First-principles data

We ran MACE-MPA-0 (machine-learned potential) on Nb4InZnC2 [P-6m2, hexagonal] (remark: without LO-TO splitting) and found that its highest optical phonon frequency at Γ is 511 cm⁻¹. We ran DFT-HSE06 on rock salt HfN (shear strain of +3.6% between the [110] and [001] directions) (remark: without LO-TO splitting) and found that its highest optical phonon frequency at Γ is 512 cm⁻¹. We ran SevenNet-0 (machine-learned potential) on Ca4AuCu [I422, tetragonal] (biaxially strained by +2% in the (001) plane) (remark: without LO-TO splitting) and found that its highest optical phonon frequency at Γ is 152 cm⁻¹. When Pt2Al3 [I4/mmm] is calculated with DFT-r2SCAN (remark: without LO-TO splitting), the highest optical phonon frequency at Γ is 426 cm⁻¹. When TaTiPd2 [P4mm, tetragonal] is calculated with DFT-PBEsol (remark: without LO-TO splitting), the highest optical phonon frequency at Γ is 267 cm⁻¹. We ran DFT-PBEsol on ScAlN2 [P-4m2] (remark: without LO-TO splitting) and found that its highest optical phonon frequency at Γ is 653 cm⁻¹. When L21 MnPd2In (under 5 GPa pressure) is calculated with DFT-PBEsol (remark: without LO-TO splitting), the highest optical phonon frequency at Γ is 202 cm⁻¹. When Fe2Pd4CuPt [Cmmm, orthorhombic] (under 12 GPa pressure) is calculated with MACE-MPA-0 (machine-learned potential) (remark: without LO-TO splitting), the highest optical phonon frequency at Γ is 267 cm⁻¹. We ran MACE-MPA-0 (machine-learned potential) on RbLi2ScSb2 [P-3m1, trigonal] (remark: without LO-TO splitting) and found that its highest optical phonon frequency at Γ is 386 cm⁻¹. We ran DFT-PBEsol on Hg5S3SeTe [R3m] (remark: without LO-TO splitting) and found that its highest optical phonon frequency at Γ is 273 cm⁻¹. When Cu2PbSTeSe [P21] is calculated with DFT-PBEsol (remark: without LO-TO splitting), the highest optical phonon frequency at Γ is 326 cm⁻¹. We ran DFT-r2SCAN on ordered Mg0.5Cd0.5Te [R3m, rhombohedral] (remark: without LO-TO splitting) and found that its highest optical phonon frequency at Γ is 250 cm⁻¹. When CaHOF [R3m, rhombohedral] (under biaxial strain of +1.6% in the (0001) plane, other dimensions fixed) is calculated with SevenNet-l3i5 (machine-learned potential) (remark: without LO-TO splitting), the highest optical phonon frequency at Γ is 3518 cm⁻¹. When Ag2ZnSiS4 [Pc, monoclinic] (biaxially strained by +3% in the (010) plane) is calculated with DFT-PBEsol (remark: without LO-TO splitting), the highest optical phonon frequency at Γ is 496 cm⁻¹. When ZnCd4SSe4 [Imm2, orthorhombic] is calculated with DFT-r2SCAN (remark: without LO-TO splitting), the highest optical phonon frequency at Γ is 270 cm⁻¹. When MoVC [Cmmm] is calculated with PET-MAD-S 1.6 (machine-learned potential) (remark: without LO-TO splitting), the highest optical phonon frequency at Γ is 733 cm⁻¹. We ran DFT (LDA) on KGeP [P3m1, trigonal] (remark: without LO-TO splitting) and found that its highest optical phonon frequency at Γ is 355 cm⁻¹. We ran PET-OMat-S (machine-learned potential) on ferroelectric NaNO2 (under 10 GPa pressure) (remark: without LO-TO splitting) and found that its highest optical phonon frequency at Γ is 1357 cm⁻¹. Experiment gives NaNO2 (ferroelectric, Imm2) at ambient pressure a highest zone-centre phonon of 1320 cm⁻¹ (298 K, nu1 internal mode, A1; only TO frequencies listed). When 1T-VS2 [P-3m1] is calculated with DFT (LDA) (remark: without LO-TO splitting), the highest optical phonon frequency at Γ is 458 cm⁻¹. In the lab, it shows a highest zone-centre phonon of 390 cm⁻¹ (powder, 5 K, far-infrared absorption in a CsI pellet). When ZrPd3 [I4/mmm, tetragonal] is calculated with DFT-PBEsol (remark: without LO-TO splitting), the highest optical phonon frequency at Γ is 187 cm⁻¹. When NbCuAl [P4/nmm, tetragonal] is calculated with MACE-MPA-0 (machine-learned potential) (remark: without LO-TO splitting), the highest optical phonon frequency at Γ is 293 cm⁻¹. When K2CaH3F [Immm, orthorhombic] (biaxially strained by -1% in the (001) plane) is calculated with DFT-HSE06 (remark: without LO-TO splitting), the highest optical phonon frequency at Γ is 1300 cm⁻¹. When S [Cmme, orthorhombic] is calculated with rVV10 (remark: doubtful: it relaxed to a cell whose proportions differ from the given one's by over 8%; without LO-TO splitting), the highest optical phonon frequency at Γ is 700 cm⁻¹. In experiments on S (Fddd), the highest zone-centre phonon is 477 cm⁻¹ (the highest of the modes with A_g symmetry, below 20 K, by vibrational spectroscopy). We ran DFT-r2SCAN on LiGaSe2 [P-4m2] (remark: without LO-TO splitting) and found that its highest optical phonon frequency at Γ is 376 cm⁻¹.